CrB-type PrNi: theory against experiment

Volume
- calculated, MS2: 21.33 Å³/atom
- calculated, OFR2: 21.61 Å³/atom
- calculated, r2SCAN0: 22.2 Å³/atom
- calculated, revPBE: 23.24 Å³/atom
- calculated, PBEsol: 21.27 Å³/atom
- calculated, r2SCAN-L: 22.76 Å³/atom
- calculated, B3LYP: 23.33 Å³/atom
- calculated, LDA: 20.61 Å³/atom
- calculated, PBE: 22.54 Å³/atom
- calculated, PBE0: 22.35 Å³/atom
- calculated, RPBE: 23.48 Å³/atom
- calculated, r2SCAN: 22.26 Å³/atom
- calculated, AM05: 21.36 Å³/atom
- calculated, r2SCANh: 22.18 Å³/atom
- experiment: 22.06 Å³/atom (diffraction)

Formation energy
- calculated, PBEsol: -0.267 eV/atom
- calculated, HSE06+D3: -0.283 eV/atom
- calculated, PBE+D3: -0.26 eV/atom
- calculated, r2SCAN: -0.232 eV/atom
- calculated, r2SCAN+D4: -0.216 eV/atom
- calculated, BEEF-vdW, with its ensemble's spread: -0.328 eV/atom
- calculated, BEEF-vdW: -0.328 eV/atom
- calculated, vdW-DF3-opt2: -0.328 eV/atom
- calculated, PBE0: -0.275 eV/atom
- calculated, LAK: -0.142 eV/atom
- calculated, HSE06: -0.268 eV/atom
- calculated, rVV10: -0.309 eV/atom
- calculated, PBE: -0.297 eV/atom
- calculated, RPA, on the r2SCAN structure: -0.31 eV/atom
- experiment: -56.2 kJ/mol, or -0.291 eV/atom (formation enthalpy, CrB type)